Simulation summary

Ti3Rh2Al (space group Fd-3m) by r²SCAN → mean atomic volume 15.6 Å³/atom
F2 K1 O2 P1 (space group Pnma) by r²SCAN → mean atomic volume 15.4 Å³/atom [lab value: volume 15.87 Å³/atom (diffraction)]
cubic Na3PSe4 (space group I-43m) by r2SCAN+rVV10 → mean atomic volume 23.8 Å³/atom
Al1 Dy7 S5 (space group C2/m) by r²SCAN → mean atomic volume 23.0 Å³/atom
RbCaF3 (space group Pm-3m) by r²SCAN → mean atomic volume 17.6 Å³/atom [lab value: volume 17.56 Å³/atom (diffraction)]
wurtzite-derived Mg₂PN₃ by r2SCAN+rVV10 → mean atomic volume 10.7 Å³/atom [lab value: volume 10.87 Å³/atom (diffraction)]
Chevrel-phase BaMo₆S₈ by r²SCAN → mean atomic volume 20.1 Å³/atom [lab value: volume 19.54 Å³/atom (177 K, diffraction)]
CdAlAsSe (space group Pmn21) by r²SCAN → mean atomic volume 25.4 Å³/atom
Ba1 Mg1 Se2 (space group Cmcm) by r2SCAN+rVV10 → mean atomic volume 29.4 Å³/atom
Ga1 O3 Sc1 (space group P6₃cm) by PBE0 → mean atomic volume 10.8 Å³/atom
I1 P1 Zn2 (space group I-42d) by r²SCAN → mean atomic volume 25.7 Å³/atom
Na2MgMnO4 (space group P2/m) by r2SCAN+U → mean atomic volume 10.1 Å³/atom